Calculated properties

At the r²SCAN level, Ag3InF6 (P21/c) shows a high-frequency dielectric constant ε_∞ (r2SCAN) of 3.03.
At the r²SCAN level, Cu4Sc3GaO8 (P63/mmc) shows a crystallographic density D_x of 4.96 g/cm^3 and an atomisation energy per atom of 5.62 eV/atom.
At the the study of doping limits (r2SCAN, against HSE06's band edges) level, beta-zinc diphosphide shows a lowest Fermi level attainable by p-type doping, referenced to the VBM of -0.89 eV and an n-type Fermi-level limit below E_C of -0.46 eV.
At the an optimally tuned hybrid (PBE-based) level, ordered Hf₀.₅Zr₀.₅I₄ (#5) shows a tuned amount of Fock exchange in the short range of 43.6 % and a spread of the WF selected for tuning of 2.52 Å².
According to r2SCAN, against HSE06's band edges, Na on Ca's site in Ca3P2 (Ia-3) has an acceptor CTL w.r.t. VBM of 0.77 eV, an acceptor-related emission peak energy of 1.49 eV and a classical capture barrier of 1.72 eV.
At the r²SCAN level, zinc palladium oxide (Zn₃PdO₄) (#131) shows a total magnetic moment per atom of 0.00 Bohr magnetons per atom.
At the r²SCAN level, the KSi₃As₂P (010) surface (#55) shows a surface energy σ of 0.32 J/m2.
According to r2SCAN+rVV10, the (10-1) surface of Ac2MgHfTe6 (P21/c) has a VBM depth below vacuum of 4.80 eV.
At the r²SCAN level, La6RhIr2 (C2/c) shows a volume per atom of 33.2 Å³/atom.
At the r²SCAN level, the (001) facet of tin iridium telluride (SnIrTe) (#14) (remark: on (001), next to Ir) shows a r2SCAN activation energy for CH₄ dissociation from the gas phase of 0.82 eV, a ΔE‡_diss(CH₄*, r²SCAN) of 0.90 eV, a transition-state energy E_TS for dissociative adsorption of CH₄ (r²SCAN) of 0.82 eV and an E_FS(CH₄ dissociation, adjacent fragments, r²SCAN) of 0.59 eV.
At the r²SCAN level, the (001) facet of magnesium arsenide (MgAs) (#61) shows a surface energy σ of 0.63 J/m2.
At the r²SCAN level, the (111) surface of PtCu3 (Pm-3m) (remark: on (111), nearest to Cu and Pt) shows an E_FS(H₂S dissociation, adjacent fragments, r²SCAN) of -1.25 eV.
At the r2SCAN+rVV10 level, Sr7Mg4Cd13As16 (P3m1) shows a crystallographic density D_x of 5.62 g/cm^3, an energy relative to competing phases of 18 meV atom⁻¹ and an atomisation energy per atom of 2.96 eV/atom.
According to HSE06, Bi₂Te₂S (#186) has a theoretical E_g (direct) of 0.73 eV. Experiment gives Bi2Te2S (R-3m) a band gap of 0.22 eV (polycrystal, from the Seebeck coefficient against temperature).
At the r²SCAN level, rhenium osmium boride (ReOsB₃) (#186) shows a theoretical band gap of 0.00 eV.
At the r²SCAN level, yttrium nickel rhodium arsenide (Y₂NiRhAs₂) (#26) shows a total magnetic moment per atom of 0.00 Bohr magnetons per atom.
At the r²SCAN level, barium scandium oxide (Ba₃Sc₄O₉) (#148) shows a volume per atom of 14.4 Å³/atom.
According to HSE06, Ti₂O₂(SO₄)(OH)₂·2H₂O (#15) has a theoretical band gap of 5.14 eV.
According to r2SCAN+U, sodium orthovanadate (#121) has an incompressibility of 53 GPa.
At the r²SCAN level, RuOsSi2 (Fm-3m) shows an incompressibility of 301 GPa.
According to r²SCAN, antiperovskite Ca₃PbO has a total magnetic moment per atom of 0.00 Bohr magnetons per atom.
At the r2SCAN+rVV10 level, Ga₈O₁₁F₂ (#12) shows a formation enthalpy of -2.18 eV/atom.
According to r2SCAN+rVV10, AlHI₂ (#4) has a volume per atom of 32.7 Å³/atom.
According to LDA, calcium manganese oxide (CaMn₂O₄) (#43) (compare: structure) has a V_0 (LDA) of 11.05 Å³/atom, a formation energy in the local density approximation of -2.258 eV/atom and a maximum local magnetic moment (LDA) of 2.82 Bohr magnetons. In the lab, CaMn2O4 (Pbcm) shows a volume of 10.89 Å³/atom (293 K, diffraction).